At the GGA-PBEsol level, Zr incorporated on the Hf sublattice in Fe5Hf [F-43m] (1 in every 4 substituted) shows a unit-cell edge length a of 6.703 Å, a ⟨d_NN⟩ (dopant site, 16-fold coordination) of 2.819 Å and a volume change per atom of 0.333 %.
At the r²SCAN level, RbAu3Si [R3m] shows a unit-cell edge length a of 6.811 Å, a lattice parameter c of 8.753 Å, a theoretical density of 9.978 g/cc, a mean NN distance of 2.631 Å and a mean Si–neighbor distance (6 nearest neighbors) of 2.527 Å.
At the GGA-PBEsol level, Cu substituting for Ni (next to 4 Ir and 8 Ni) in IrRhNi2 [P4mm] (1 in 16) shows a unit-cell edge length a of 2.654 Å, a lattice parameter c of 6.926 Å, a ⟨d_NN⟩ (dopant site, 12-fold coordination) of 2.567 Å and a volume change per atom of 0.244 %.
According to r²SCAN, Zr2RuZn3 [R-3m] has a unit-cell edge length a of 5.126 Å and a lattice parameter c of 12.87 Å.
At the r²SCAN level, Ga substituting for Al (site 1 of 3) in CuAl5 [P4/mmm] (1 in 20) shows a unit-cell edge length a of 2.790 Å, a lattice parameter c of 11.64 Å, a ⟨d_NN⟩ (dopant site, 12-fold coordination) of 2.841 Å and a volume change per atom of 0.110 %.
According to r²SCAN, Ge incorporated on the Si sublattice in In2ZnSiO6 [R-3] (1 in every 4 substituted) has a unit-cell edge length a of 5.293 Å, a lattice parameter c of 13.08 Å, a ⟨d_NN⟩ (dopant site, 6-fold coordination) of 1.891 Å and a volume change per atom of 1.702 %.
According to r²SCAN+D3(BJ), Cl incorporated on the O sublattice (2-fold site) in KN2O2SF5 [P21/m] (1 in every 8 substituted) has a unit-cell edge length a of 5.612 Å, a unit-cell edge length b of 5.495 Å, a lattice parameter c of 10.22 Å, an average distance from the dopant atom to the nearest neighboring atom of 2.509 Å and a volume change per atom of 8.955 %.
According to r²SCAN, VMgO2 [C2/m] has a unit-cell edge length a of 5.067 Å, a unit-cell edge length b of 3.024 Å and a lattice parameter c of 5.289 Å.
According to HSE, tetragonal perovskite SrCsCl3 has a unit-cell edge length a of 7.910 Å and a lattice parameter c of 5.765 Å.
At the r²SCAN level, GaIn3P2As2 [Fmm2] shows a unit-cell edge length a of 8.321 Å, a unit-cell edge length b of 8.355 Å and a lattice parameter c of 11.77 Å.
At the r²SCAN level, VYGe [P4/nmm] shows a unit-cell edge length a of 3.887 Å, a lattice parameter c of 7.724 Å, a theoretical density of 6.048 g/cc, a mean NN distance of 2.703 Å and a min. internuclear distance of 2.599 Å.
At the r²SCAN level, Sn incorporated on the As sublattice (site 3 of 3) in Al6P2As3Sb [P3m1] (1 in every 9 substituted) shows a unit-cell edge length a of 4.019 Å, a lattice parameter c of 20.08 Å, a ⟨d_NN⟩ (dopant site, 4-fold coordination) of 2.600 Å and a volume change per atom of 1.401 %.
According to r²SCAN, Si incorporated on the B sublattice in InCaB2O6 [R-3] (1 in every 8 substituted) has a unit-cell edge length a of 4.900 Å, a lattice parameter c of 16.49 Å, a ⟨d_NN⟩ (dopant site, 3-fold coordination) of 1.675 Å and a volume change per atom of -0.964 %.
At the r²SCAN level, β-MoB [Cmcm] shows a unit-cell edge length a of 3.146 Å, a unit-cell edge length b of 8.496 Å, a lattice parameter c of 3.083 Å, a theoretical density of 8.607 g/cc, a mean NN distance of 2.081 Å and a min. internuclear distance of 1.845 Å. In the lab, it shows a = 3.142, b = 8.496, c = 3.072 Å (on the paper's own axes) and a density of 8.4 g/cm³ (β).
According to r²SCAN, Sn3AuTe4 [R3m] has a unit-cell edge length a of 4.387 Å and a lattice parameter c of 46.18 Å.
At the r²SCAN level, MoTa5N6 [P-6] shows a unit-cell edge length a of 5.192 Å and a lattice parameter c of 5.799 Å.